Task: estimate the EAM (force field) result for Co$_{4}$Fe$_{5}$Pd (P4/mmm, #123) (-2% biaxial strain in the (001) plane).
Answer: mean atomic volume 11.7 Å^3/atom

Q: What does PET-OMAD-S (machine-learned potential) give for wurtzite SZn (P6$_{3}$mc, #186)?
A: The G$_{Hill}$ is 35.01 GPa, the Young's modulus (Voigt–Reuss–Hill average) is 90.94 GPa, the C$_{11}$ is 125.4 GPa, the C$_{12}$ is 56.07 GPa, the C$_{13}$ is 42.62 GPa and the C$_{33}$ is 145.3 GPa.
Measurements on SZn (P63mc) find a shear modulus of 33.3 GPa (single crystal), a Young's modulus of 87.3 GPa (single crystal), a C11 of 122 GPa (single crystal, ultrasonic), a C12 of 60 GPa (single crystal, ultrasonic), a C13 of 46 GPa (single crystal, ultrasonic) and a C33 of 140.8 GPa.

Q: What does GLLB-SC give for PtS$_{4}$Sn (C2/m, #12) (+3% biaxial strain in the (001) plane)?
A: The directional harmonic mean hole mass ⟨1/m$_{h}$*⟩⁻¹ is 0.754 m₀.

Task: estimate the LDA result for ordered AlAs$_{0.25}$Sb$_{0.75}$ (R3m, #160).
Answer: aggregate shear-wave velocity V$_{S}$ 2.834 km s⁻¹ and Θ$_{D}$ (elastic) 313.3 K

Task: estimate the PBE result for AlInN$_{3}$Y (P3m1, #156).
Answer: mean atomic volume 12.1 Å^3/atom

Q: What does PBEsol give for wurtzite GaSb (+1.2% biaxial strain in the (0001) plane)?
A: The total energy per atom referenced to zero strain is 2.657 meV per atom and the mean biaxial stress (tension positive) is 1.310 GPa.

Task: estimate the r²SCAN+rVV10 result for CoMo$_{2}$ (Fm-3m, #225) (at 6 GPa).
Answer: N(E) within ~0.2 eV of E$_{F}$ 1.139 states/eV per atom and average Fermi velocity 3.627 10⁵ m/s

Q: What does LDA give for MnFeNi6 (P4/mmm) (remark: doubtful: it includes the strain energy of another functional's geometry)?
A: The heat of formation is -0.05 eV atom⁻¹.